At the CHGNet 0.3.0 (machine-learned potential) level, CrNbSe2O10 (space group P4) shows a shear modulus (Hill average) of 27.74 GPa, a Young's modulus (Hill average) of 65.00 GPa, an elastic constant C11 of 100.5 GPa, an elastic constant C12 of 5.82 GPa, an elastic constant C13 of 11.21 GPa and an elastic constant C33 of 51.18 GPa.

At the LDA level, orthorhombic Pb3SnTi2O9 (space group Cmmm, no. 65) shows an energy of formation of -2.4 eV/atom.

At the WC level, cubic LiNiAl2 (space group Fm-3m, no. 225) (at a pressure of 8 GPa) shows a computed band gap of 0.0 eV.

At the LDA level, Fe3PtNi3 (space group R3m) (-1.2% biaxial strain in the (0001) plane) shows a net moment of 1.4 μB/atom.

According to vdW-DF2, CaMn2Ge2 (space group I4/mmm) has a net moment of 0.9 μB/atom.

At the SevenNet-0 (machine-learned potential) level, Cu3Au-type Cu3Pt shows a lowest optical phonon at the zone centre (negative if imaginary) of 113.1 cm⁻¹.

At the PET-MAD-S 1.6 (machine-learned potential) level, hexagonal TaNb2C3 (space group P-6m2, no. 187) ((0001) biaxial strain, ε = +1.2%) shows an energy relative to the unstrained cell of 6.834 meV/atom and a mean in-plane stress, positive in tension of 6.685 GPa.

At the rVV10 level, monoclinic VSnSe4 (space group P2/m, no. 10) (under uniaxial strain of -1.5% in the [010] direction) shows a density of states within about 0.4 eV of the Fermi level of 0.580 states/eV per atom, a largest spin moment on one atom of 0.944 μB and a uniaxial stress, positive in tension of -0.875 GPa.

At the PBE level, monoclinic In2GaAlO6 (space group Cm, no. 8) ((001) in-plane biaxial strain of +3%, no out-of-plane cell relaxation) shows a computed band gap of 1.1 eV.

At the SCAN level, pyrochlore In2Mn2O7 (opposite spins on successive (001) layers) (remark: doubtful: it includes the strain energy of another functional's geometry) shows an energy relative to the ferromagnetic start of 15.37 meV per Mn atom.

At the PBE+U level, CoCr2VO6 (space group C2) shows an energy of formation of -2.2 eV/atom.

At the MACE-MPA-0 (machine-learned potential) level, monoclinic AlIn2GaN2As2 (space group P2, no. 3) (uniaxial ε_[010] = +1.6%, ε_⊥ = 0) shows an energy relative to the unstrained cell of 1.642 meV/atom and a uniaxial stress, positive in tension of 1.725 GPa.

At the MACE-MPA-0 (machine-learned potential) level, K2La2Ti3O10 (space group I4/mmm) (-0.8% biaxial strain in the (110) plane) shows an energy relative to the unstrained cell of 1.138 meV/atom and a mean in-plane stress, positive in tension of -1.723 GPa.

At the PET-OMat-S (machine-learned potential) level, beta-Ge3N4 ((0001) biaxial strain, ε = +2.4%) shows an energy relative to the unstrained cell of 17.15 meV/atom and a mean in-plane stress, positive in tension of 8.700 GPa.

According to PBEsol, monoclinic ordered CdSe0.25Te0.75 (space group Pm, no. 6) has an energy relative to the Cm order with 42% unlike pairs of -1.856 meV/atom.

At the CHGNet 0.3.0 (machine-learned potential) level, TiN shows a volume of 10 Å³/atom. Experiment gives it a volume of 9.49 Å³/atom (diffraction).